First-principles data

crystal	space group	functional	bulk modulus K [GPa]	measured
ClF2Sn	Cm, #8	r2SCAN+rVV10	29	-
half-Heusler GeNiZr	F-43m, #216	r2SCAN	150	-
LiZnGe3N5	P21	r2SCAN	153	-
As4CaGeNaSn3	Pm, #6	r2SCAN+rVV10	48	-
Ga3Li2Ni2	R-3m, #166	r2SCAN	66	-
TiO2	C2/m	r2SCAN+U	189	TiO2 (rutile, P42/mnm): bulk modulus 215 GPa
ordered W0.5Mo0.5O3	R3, #146	r2SCAN	37	-
Ga3Nb2Zr3	P6_3/mcm, #193	r2SCAN	137	-
Cs8K4La4H3F21	P-1	r2SCAN	27	-
AlB2Fe2	P4/mbm, #127	r2SCAN	256	AlB2Fe2 (Cmmm): bulk modulus 162.4 GPa (298 K, mechanical resonance)
In2Ni3Sn	Pmma, #51	r2SCAN	121	-
B3Re	P-6m2, #187	r2SCAN	335	-
NO2SmZr	Pmn2_1, #31	r2SCAN	189	-
Ra3(AsO4)2	P-3m1	r2SCAN	50	-
ErMn2Si2	I4/mmm, #139	r2SCAN	133	-
Ga4NbRu3	Im-3m, #229	r2SCAN	201	-